Q: What does DFT (PBEsol) give for Ac₂NTe (001) [P4/nmm]?
A: The specific surface energy is 0.36 J m-2.

Task: estimate the r2SCAN meta-GGA result for Sc6V24C25 [P1].
Answer: density 5.21 g cm⁻³, formation energy with respect to competing phases 10 meV atom⁻¹, cohesive energy per atom 6.59 eV atom⁻¹ and electronic DOS g(EF) 0.37 per eV per atom

Q: What does r2SCAN meta-GGA give for Zr₂NTe₂ [P3̄m1]?
A: The ΔHf is -1.22 eV atom⁻¹.

Task: estimate the r2SCAN+rVV10 result for Ba₂PdSi [R3m].
Answer: bulk modulus B0 18 GPa

Q: What does r2SCAN+U give for Sr₃FeGaO₆ [Cmmm]?
A: The calculated band gap is 2.55 eV.

Task: estimate the r2SCAN+rVV10 result for Y₂Sn₃Te₆ [C2/m].
Answer: magnetization M 0.00 Bohr magnetons per atom

Q: What does r2SCAN meta-GGA give for V₄O [P4/nmm]?
A: The site magnetic moment (max.) is 1.62 Bohr magnetons, the spontaneous magnetization is 0.00 T and the Fermi-level spin polarization magnitude is 0.00 %.

Q: What does r2SCAN+rVV10 give for CuCd₂InSe₄ [Cm]?
A: The ΔHf is -0.60 eV atom⁻¹.

Task: estimate the r2SCAN+U+rVV10 result for CaTiF5 [C2/c].
Answer: shear modulus 29 GPa and elastic modulus 78 GPa

Task: estimate the r2SCAN meta-GGA result for Pt₂ZrIn [P6₃/mmc].
Answer: shear modulus 50 GPa and elastic modulus 137 GPa

Experiment gives CuAl (C2/m) a volume of 14.03 Å³/atom (diffraction).
Task: estimate the r2SCAN meta-GGA result for CuAl [P2₁3].
Answer: volume 13.3 Å^3/atom

Task: estimate the r2SCAN meta-GGA result for Ti₄GeN₂ [Cmcm].
Answer: ΔHf -1.41 eV atom⁻¹